| Compound | Space group | Case | Theory | Remark | Result | measured |
|---|---|---|---|---|---|---|
| NbPd2Cu | P4/mmm | - | PET-OMat-S (machine-learned potential) | - | lowest optical phonon at the zone centre (negative if imaginary) 71.18 cm⁻¹ | - |
| Hf2SnN MAX phase | - | - | r²SCAN+SOC | - | formation energy -1.09 eV/atom | - |
| NaSr2InI6 | R3, No. 146 | - | HISS | - | theoretical band gap 4.10 eV | - |
| ZrTaSi | P4/nmm, No. 129 | - | PET-OMat-S (machine-learned potential) | - | volume 18.3 Å³/atom | - |
| η-AuSn4 | Ccce | - | SevenNet-0 (machine-learned potential) | - | formation energy -0.10 eV/atom | AuSn4 (η, Aea2): formation enthalpy -38.7 kJ/mol (273 K) |
| PbSnSTe | P2/m, No. 10 | - | r2SCAN | - | highest zone-centre vibration of the computed cell 181.2 cm⁻¹ | - |
| Cd2SnZn2Te5 | Imm2 | - | HSE06 | - | theoretical band gap 1.47 eV | - |
| Lu2PbI2 | R-3m | -2.25% biaxial strain in the (0001) plane, other dimensions held | rVV10 | - | density of states within about 0.2 eV of the Fermi level 0.227 states/eV per atom; energy relative to the unstrained cell 8.541 meV/atom; mean in-plane stress, positive in tension -1.723 GPa | - |
| CaAuF5 | P-1, No. 2 | (001) in-plane biaxial strain of +1% | DD-RSH-CAM | - | theoretical smallest direct gap 8.912 eV | - |
| Y2PdPtAu2Ag2 | C222, No. 21 | - | PBEsol | - | mean distance from Pt to its 12 nearest neighbours 2.950 Å | - |
| BeCd2Zn3Te6 | P3m1 | - | GLLB-SC | - | mean electron effective mass 0.11 m_e | - |
| Ba4BiSbO8 | Cmmm | - | HSE06 | - | theoretical band gap 2.69 eV | - |
| NiAs-type AlAs | P63/mmc | +2% uniaxial strain along [0001] | PBEsol | - | volume 18.1 Å³/atom | unstrained AlAs (F-43m): volume 22.67 Å³/atom (diffraction) |
| Ta5Ru | C2/m, No. 12 | - | HSE06 | - | bulk modulus 230 GPa | - |
| HfCuSn | P4/nmm, No. 129 | - | HSE06 | without LO-TO splitting | highest zone-center phonon frequency 207 cm-1 | - |
| Ti2Nb2C3 | I4/mmm, No. 139 | lattice parameters set to Ti2W2C3 values | LAK | - | density of states within about 0.2 eV of the Fermi level 0.510 states/eV per atom | - |
| stannic oxide (SnO2) | Pbca, No. 61 | - | HSE06 | - | lowest optical phonon at the zone centre (negative if imaginary) 86.04 cm⁻¹ | - |
| SrRhO6I | P312 | - | PBEsol | - | mean electron effective mass 1.13 m_e | - |
| rock-salt magnesium selenide | - | ε_[001] = +2.4%, uniaxial | r2SCAN | - | volume 20.8 Å³/atom | - |
| NbOBr2I | C2/m | - | PBEsol | - | mean electron effective mass 2.10 m_e | - |
| Zr2AuCd | P4mm, No. 99 | - | AM05 | - | theoretical band gap 0.00 eV | - |
| TaNbP2 | Pmm2, No. 25 | (010) in-plane biaxial strain of -1.5% | optPBE-vdW | - | volume 15.9 Å³/atom | - |
| AlSBr | P3m1, No. 156 | - | r²SCAN+D3(BJ) | - | formation energy -1.35 eV/atom | - |
| La3Zn2Ga | P4/mmm, No. 123 | - | PBEsol | - | density of states within about 0.2 eV of the Fermi level 1.038 states/eV per atom; shear modulus (Hill average) 25.98 GPa; Young's modulus (Hill average) 67.08 GPa; elastic constant C11 73.21 GPa; elastic constant C12 42.57 GPa; elastic constant C13 43.74 GPa | - |
| AuCu4 | I4/m, No. 87 | - | r²SCAN+rVV10 | - | theoretical band gap 0.00 eV | - |
| MgCd2ZnS4 | Pm | - | PBEsol | - | mean electronic relative permittivity 5.586; long-wavelength refractive index (mean over directions) 2.364 | - |
| ScZrRhCu | F-43m, No. 216 | +2.25% (001) biaxial strain, out-of-plane dimension fixed | PBEsol | - | lowest optical phonon at the zone centre (negative if imaginary) 67.95 cm⁻¹ | - |
| Rh3Sb | I4/mmm, No. 139 | - | PBEsol | - | elastic constant C13 193.9 GPa; elastic constant C33 327.8 GPa; elastic constant C44 99.55 GPa; Drude plasma energy (mean over directions) 4.623 eV; Drude plasma energy (in the basal plane) 4.569 eV; Drude plasma energy (along c) 4.730 eV | - |
| Zn2CdHgS3Se | Amm2 | - | r2SCAN | - | lowest optical phonon at the zone centre (negative if imaginary) 27.64 cm⁻¹ | - |
| NbCo2Zn | Fm-3m, No. 225 | - | HSE06 | - | net magnetic moment 0.79 μB/atom | - |
| GaAlB2N4 | R3m, No. 160 | (0001) in-plane biaxial strain of -1% | HSE06+BSE | - | binding energy of the lowest direct exciton 0.448 eV; energy of the lowest bright exciton 4.330 eV; refractive index at 589 nm with excitons 2.221 | - |
| germanium (Ge) | Cmmm, No. 65 | - | LDA | - | volume 18.0 Å³/atom | Ge (Fd-3m): volume 22.63 Å³/atom (diffraction) |